NaAu3S2 (R-3m) was studied in hybrid DFT (HSE06), where its calculated lowest direct bandgap equals 3.44 eV.

lithium strontium vanadium oxide (LiSrVO4) (Fdd2, #43) was studied in DFT (r2SCAN), where its total magnetic moment per atom equals 0.0 μB/atom.

CuAl2-type Fe2B (double counting: fixed, kelvin: 600) was studied in PBEsol+DMFT at 600 K with a fixed double counting, where its share of the density of states projected onto magnetic ions at the poorer gap edge in dynamical mean-field theory (0 if there is no gap or a wide band sets it) equals 0.0 %.

defect chalcopyrite HgGa2S4 (I-4, #82) was studied in r2SCANh, where its calculated E_gap equals 2.7 eV. Measurements on HgGa2S4 (I-4) find a band gap of 2.84 eV.

Within r2SCAN+rVV10, AgTe2I (C2, #5) is found to have a ΔE_f of -0.1 eV atom⁻¹.

iron oxide (FeO) (I4/mmm, #139) was studied in r2SCAN+U, where its theoretical density equals 5.75 g cm⁻³. In experiments on FeO (cubic, Fm-3m), the density is 5700 kg/m³, or 5.7 g/cm³ (298 K).

Within DFT-PBE, intermetallic La6Mg7Ag5 (P-62m, #189) is found to have a total magnetic moment per atom of 0.0 μB/atom.

Eu3PI3 (P21/m, #11) was studied in the free ion's multiplets, where its free-ion μ_eff of the f ion at 300 K equals 7.9 μ_B.

Within r2SCAN+rVV10, NaGeCl3 (R3c, #161) is found to have a V/N of 28 A^3/atom.

Within hybrid DFT (HSE06), bridgmanite (MgSiO3) (Pnma, #62) is found to have a calculated E_gap of 8.1 eV. Measurements on MgSiO3 (enstatite, Pbca) find a band gap of 8.8 eV (300 K, normal-incidence specular reflectance).

intermetallic Pb3Bi (P-6m2, #187) was studied in DFT (r2SCAN), where its ΔE_f equals 0.1 eV atom⁻¹.

Within the Wannier-Mott model (on r2SCAN's masses and permittivity), sodium aluminum telluride (NaAlTe2) (I4/mcm, #140) (remark: by the Wannier-Mott model) is found to have an E_b (lowest singlet exciton, G0W0 QP levels) of 0.07 eV.

magnesium oxide (MgO2) (Pa-3, #205) was studied in r2SCANh, where its calculated lowest direct bandgap equals 6.12 eV and its theoretical density equals 3.34 g cm⁻³. In experiments on it, the density is 3.3 g/cm³. In experiments on MgO2 (Pa-3), the optical gap is 4.41 eV (nanostructure, UV-Vis absorption).

rubidium lutetium selenide (RbLuSe2) (R-3m, #166) was studied in HSEsol, where its calculated lowest direct bandgap equals 3.51 eV, its theoretical density equals 6.06 g cm⁻³ and its energy above the convex hull of competing phases equals -177 meV/atom.

potassium nickel chloride (KNiCl3) (Pm-3m, #221) was studied in r2SCAN+U+rVV10, where its calculated E_gap equals 2.5 eV.

lanthanum ruthenium boride (LaRu2B6) (Immm, #71) was studied in DFT (r2SCAN), where its theoretical density equals 7.26 g cm⁻³, its energy above the convex hull of competing phases equals 108 meV/atom, its cohesive energy equals 6.42 eV atom⁻¹ and its density of states at the Fermi energy equals 0.33 per eV per atom.